Formula & Symmetry & Functional & Volume per atom [Å³ per atom] & measured \\
\hline
Nb2PtAl3 & P63/mmc & r²SCAN & 15.6 & - \\
CsCdInTe3 & Cmcm & r²SCAN & 37.6 & CsCdInTe3 (C2/c): volume = 39.58 Å³/atom (293 K, diffraction) \\
ErPdIn & P-62m & r2SCAN+rVV10 & 20.9 & - \\
LiMgPdSb & F-43m & GGA-PBEsol & 16.9 & - \\
TlBS2 & R-3m & r2SCAN+rVV10 & 20.5 & volume = 20.49 Å³/atom (diffraction) \\
Ca5Sb2Te2 & Cmce & r²SCAN & 31.6 & - \\
Pt3Au2 & R-3m & r²SCAN & 16.1 & - \\
La7InNb24O72 & P1 & r²SCAN & 13.9 & - \\
PrIrAl4Si2 & P4/mmm & r²SCAN & 18.1 & - \\
La4N3F & Cmmm & r²SCAN & 18.3 & - \\
NiGaAl & F-43m & GGA-PBEsol & 14.7 & - \\
YAg2Al3 & P6/mmm & r²SCAN & 18.6 & - \\